First-principles data

Task: estimate the HSE06 hybrid DFT result for ilmenite-type zinc metastannate [R3̄].
Answer: lattice thermal conductivity along the most conductive direction at 300 K from the Boltzmann transport equation with HSE06 7.25 W/m·K and relative increase in HSE06 κph at T = 300 K with all elements monoisotopic 1.06 %

Q: What does HSE06+D3 give for SnSb₂Te₄ [R3̄m] (temperature: 300) (remark: k-mesh untested)?
A: The lattice thermal conductivity along the most conductive direction at 300 K from the Boltzmann transport equation with HSE06 is 2.04 W/m·K, the orientation-averaged phonon thermal conductivity at 300 K excluding phonon-isotope scattering (BTE with the HSE06 hybrid functional) is 1.84 W/m·K, the lattice thermal conductivity along the a axis at 300 K from the Boltzmann transport equation with HSE06 is 2.04 W/m·K, the κ_lat along the b axis at 300 K from the phonon Boltzmann equation in HSE06 is 2.04 W/m·K and the HSE06 lattice thermal conductivity κ_lat in the c direction at 300 K from the phonon Boltzmann equation is 1.41 W/m·K.
As measured, SnSb2Te4 (R-3m) has a thermal conductivity of 0.56 W/(m K) (320 K, less the electrons' part).

Task: estimate the HSE06 hybrid DFT result for Cs₂Zn₃S₄ [Ibam].
Answer: lattice thermal conductivity along the most conductive direction at 300 K from the Boltzmann transport equation with HSE06 1.67 W/m·K

Q: What does HSE06 hybrid DFT give for BaGa₂SiS₆ [P1]?
A: The lattice thermal conductivity along the most conductive direction at 300 K from the Boltzmann transport equation with HSE06 is 0.90 W/m·K and the relative increase in HSE06 κph at T = 300 K with all elements monoisotopic is 2.33 %.

Q: What does HSE06 hybrid DFT give for Sr2Hf7O16 [R-3]?
A: The lattice thermal conductivity along the most conductive direction at 300 K from the Boltzmann transport equation with HSE06 is 6.30 W/m·K.

Q: What does HSE06 hybrid DFT give for sulvanite-type Cu₃NbTe₄ (temperature: 300)?
A: The lattice thermal conductivity along the most conductive direction at 300 K from the Boltzmann transport equation with HSE06 is 4.35 W/m·K, the orientation-averaged phonon thermal conductivity at 300 K excluding phonon-isotope scattering (BTE with the HSE06 hybrid functional) is 4.42 W/m·K, the 4ph share of the total scattering rate of heat-carrying phonons at 300 K (HSE06 phonon BTE) is 11.1 %, the phonon mean free path at 50% cumulative lattice thermal conductivity at 300 K (BTE, HSE06) is 79.1 nm, the lattice thermal conductivity along the a axis at 300 K from the Boltzmann transport equation with HSE06 is 4.35 W/m·K and the κ_lat along the b axis at 300 K from the phonon Boltzmann equation in HSE06 is 4.35 W/m·K.

Q: What does HSE06 hybrid DFT give for ZnHfN2 [P3m1] (temperature: 300)?
A: The lattice thermal conductivity along the most conductive direction at 300 K from the Boltzmann transport equation with HSE06 is 10.59 W/m·K, the orientation-averaged phonon thermal conductivity at 300 K excluding phonon-isotope scattering (BTE with the HSE06 hybrid functional) is 10.24 W/m·K, the 4ph share of the total scattering rate of heat-carrying phonons at 300 K (HSE06 phonon BTE) is 8.1 %, the phonon mean free path at 50% cumulative lattice thermal conductivity at 300 K (BTE, HSE06) is 40.5 nm, the lattice thermal conductivity along the a axis at 300 K from the Boltzmann transport equation with HSE06 is 10.59 W/m·K and the κ_lat along the b axis at 300 K from the phonon Boltzmann equation in HSE06 is 10.59 W/m·K.

Task: estimate the HSE06 hybrid DFT result for chalcopyrite-type zinc silicon phosphide (temperature: 300).
Answer: lattice thermal conductivity along the most conductive direction at 300 K from the Boltzmann transport equation with HSE06 28.00 W/m·K, orientation-averaged phonon thermal conductivity at 300 K excluding phonon-isotope scattering (BTE with the HSE06 hybrid functional) 28.46 W/m·K, 4ph share of the total scattering rate of heat-carrying phonons at 300 K (HSE06 phonon BTE) 5.9 %, phonon mean free path at 50% cumulative lattice thermal conductivity at 300 K (BTE, HSE06) 521.5 nm, lattice thermal conductivity along the a axis at 300 K from the Boltzmann transport equation with HSE06 27.19 W/m·K and κ_lat along the b axis at 300 K from the phonon Boltzmann equation in HSE06 27.19 W/m·K

Q: What does HSE06 hybrid DFT give for Cd₃BeS₄ [I4̄2m]?
A: The lattice thermal conductivity along the most conductive direction at 300 K from the Boltzmann transport equation with HSE06 is 7.64 W/m·K.

Task: estimate the HSE06+D3 result for gallium selenide [P6̄m2] (temperature: 300).
Answer: lattice thermal conductivity along the most conductive direction at 300 K from the Boltzmann transport equation with HSE06 24.02 W/m·K, orientation-averaged phonon thermal conductivity at 300 K excluding phonon-isotope scattering (BTE with the HSE06 hybrid functional) 17.78 W/m·K, 4ph share of the total scattering rate of heat-carrying phonons at 300 K (HSE06 phonon BTE) 9.4 %, phonon mean free path at 50% cumulative lattice thermal conductivity at 300 K (BTE, HSE06) 126.6 nm, lattice thermal conductivity along the a axis at 300 K from the Boltzmann transport equation with HSE06 24.02 W/m·K and κ_lat along the b axis at 300 K from the phonon Boltzmann equation in HSE06 24.02 W/m·K
As measured, GaSe (P-6m2) has a thermal conductivity of 16.2 W/(m K) (single crystal, in the basal plane, 300 K, read from curves of Guseinov & Rasulov 1966).

Task: estimate the HSE06 hybrid DFT result for olivine-type CaMgGeO₄ (temperature: 300).
Answer: lattice thermal conductivity along the most conductive direction at 300 K from the Boltzmann transport equation with HSE06 6.98 W/m·K, orientation-averaged phonon thermal conductivity at 300 K excluding phonon-isotope scattering (BTE with the HSE06 hybrid functional) 6.10 W/m·K, 4ph share of the total scattering rate of heat-carrying phonons at 300 K (HSE06 phonon BTE) 3.4 %, phonon mean free path at 50% cumulative lattice thermal conductivity at 300 K (BTE, HSE06) 37.3 nm, lattice thermal conductivity along the a axis at 300 K from the Boltzmann transport equation with HSE06 4.53 W/m·K and κ_lat along the b axis at 300 K from the phonon Boltzmann equation in HSE06 6.52 W/m·K

Q: What does HSE06 hybrid DFT give for silver metagermanate [P2₁2₁2₁] (temperature: 300)?
A: The lattice thermal conductivity along the most conductive direction at 300 K from the Boltzmann transport equation with HSE06 is 1.37 W/m·K, the orientation-averaged phonon thermal conductivity at 300 K excluding phonon-isotope scattering (BTE with the HSE06 hybrid functional) is 1.16 W/m·K, the 4ph share of the total scattering rate of heat-carrying phonons at 300 K (HSE06 phonon BTE) is 14.8 %, the phonon mean free path at 50% cumulative lattice thermal conductivity at 300 K (BTE, HSE06) is 8.2 nm, the lattice thermal conductivity along the a axis at 300 K from the Boltzmann transport equation with HSE06 is 1.37 W/m·K and the κ_lat along the b axis at 300 K from the phonon Boltzmann equation in HSE06 is 0.91 W/m·K.

Task: estimate the HSE06 hybrid DFT result for TiSn₃O₈ [Immm].
Answer: lattice thermal conductivity along the most conductive direction at 300 K from the Boltzmann transport equation with HSE06 25.98 W/m·K

Task: estimate the HSE06 hybrid DFT result for LiNi₃AlO₅ [C2/m] (temperature: 300) (remark: without scattering by spins).
Answer: lattice thermal conductivity along the most conductive direction at 300 K from the Boltzmann transport equation with HSE06 12.26 W/m·K, orientation-averaged phonon thermal conductivity at 300 K excluding phonon-isotope scattering (BTE with the HSE06 hybrid functional) 10.75 W/m·K, lattice thermal conductivity along the a axis at 300 K from the Boltzmann transport equation with HSE06 12.23 W/m·K, κ_lat along the b axis at 300 K from the phonon Boltzmann equation in HSE06 8.96 W/m·K and HSE06 lattice thermal conductivity κ_lat in the c direction at 300 K from the phonon Boltzmann equation 11.05 W/m·K

Q: What does HSE06 hybrid DFT give for Mg₃MoN₄ [Pmn2₁]?
A: The lattice thermal conductivity along the most conductive direction at 300 K from the Boltzmann transport equation with HSE06 is 41.68 W/m·K.

Task: estimate the HSE06 hybrid DFT result for Zr₃O₃N₂ [Cmcm].
Answer: lattice thermal conductivity along the most conductive direction at 300 K from the Boltzmann transport equation with HSE06 17.90 W/m·K

Q: What does HSE06 hybrid DFT give for lithium metaborate [I4̄2d]?
A: The lattice thermal conductivity along the most conductive direction at 300 K from the Boltzmann transport equation with HSE06 is 38.23 W/m·K.

Task: estimate the HSE06+D3 result for Al₄GeSb₂Te [I4̄2m] (temperature: 300).
Answer: lattice thermal conductivity along the most conductive direction at 300 K from the Boltzmann transport equation with HSE06 31.32 W/m·K, orientation-averaged phonon thermal conductivity at 300 K excluding phonon-isotope scattering (BTE with the HSE06 hybrid functional) 31.64 W/m·K, 4ph share of the total scattering rate of heat-carrying phonons at 300 K (HSE06 phonon BTE) 12.6 %, phonon mean free path at 50% cumulative lattice thermal conductivity at 300 K (BTE, HSE06) 460.8 nm, lattice thermal conductivity along the a axis at 300 K from the Boltzmann transport equation with HSE06 31.32 W/m·K and κ_lat along the b axis at 300 K from the phonon Boltzmann equation in HSE06 31.32 W/m·K

Task: estimate the HSE06 hybrid DFT result for Mg₂CoTa₂O₈ [C2/c] (temperature: 300) (remark: without scattering by spins).
Answer: lattice thermal conductivity along the most conductive direction at 300 K from the Boltzmann transport equation with HSE06 5.37 W/m·K, orientation-averaged phonon thermal conductivity at 300 K excluding phonon-isotope scattering (BTE with the HSE06 hybrid functional) 4.38 W/m·K, lattice thermal conductivity along the a axis at 300 K from the Boltzmann transport equation with HSE06 3.87 W/m·K, κ_lat along the b axis at 300 K from the phonon Boltzmann equation in HSE06 3.96 W/m·K and HSE06 lattice thermal conductivity κ_lat in the c direction at 300 K from the phonon Boltzmann equation 5.28 W/m·K

Task: estimate the HSE06+D3 result for Si₂Se [Cmcm] (temperature: 300).
Answer: lattice thermal conductivity along the most conductive direction at 300 K from the Boltzmann transport equation with HSE06 27.25 W/m·K, orientation-averaged phonon thermal conductivity at 300 K excluding phonon-isotope scattering (BTE with the HSE06 hybrid functional) 20.32 W/m·K, 4ph share of the total scattering rate of heat-carrying phonons at 300 K (HSE06 phonon BTE) 14.5 %, phonon mean free path at 50% cumulative lattice thermal conductivity at 300 K (BTE, HSE06) 43.1 nm, lattice thermal conductivity along the a axis at 300 K from the Boltzmann transport equation with HSE06 27.25 W/m·K and κ_lat along the b axis at 300 K from the phonon Boltzmann equation in HSE06 2.32 W/m·K

Q: What does HSE06 hybrid DFT give for Ga5As3Se3 [Cm] (temperature: 300, grain: 20)?
A: The lattice thermal conductivity along the most conductive direction at 300 K from the Boltzmann transport equation with HSE06 is 11.49 W/m·K, the orientation-averaged phonon thermal conductivity at 300 K excluding phonon-isotope scattering (BTE with the HSE06 hybrid functional) is 10.58 W/m·K, the 4ph share of the total scattering rate of heat-carrying phonons at 300 K (HSE06 phonon BTE) is 6.0 %, the phonon mean free path at 50% cumulative lattice thermal conductivity at 300 K (BTE, HSE06) is 149.1 nm, the lattice thermal conductivity along the a axis at 300 K from the Boltzmann transport equation with HSE06 is 10.66 W/m·K and the κ_lat along the b axis at 300 K from the phonon Boltzmann equation in HSE06 is 9.29 W/m·K.

Q: What does HSE06 hybrid DFT give for BaCdAsF [P4/nmm]?
A: The lattice thermal conductivity along the most conductive direction at 300 K from the Boltzmann transport equation with HSE06 is 3.25 W/m·K.

Q: What does HSE06 hybrid DFT give for Sc₂O₂Se [P3̄m1] (temperature: 300)?
A: The lattice thermal conductivity along the most conductive direction at 300 K from the Boltzmann transport equation with HSE06 is 12.36 W/m·K, the orientation-averaged phonon thermal conductivity at 300 K excluding phonon-isotope scattering (BTE with the HSE06 hybrid functional) is 12.06 W/m·K, the 4ph share of the total scattering rate of heat-carrying phonons at 300 K (HSE06 phonon BTE) is 4.8 %, the phonon mean free path at 50% cumulative lattice thermal conductivity at 300 K (BTE, HSE06) is 27.5 nm, the lattice thermal conductivity along the a axis at 300 K from the Boltzmann transport equation with HSE06 is 12.36 W/m·K and the κ_lat along the b axis at 300 K from the phonon Boltzmann equation in HSE06 is 12.36 W/m·K.

Q: What does HSE06 hybrid DFT give for α-boron oxide?
A: The lattice thermal conductivity along the most conductive direction at 300 K from the Boltzmann transport equation with HSE06 is 8.69 W/m·K.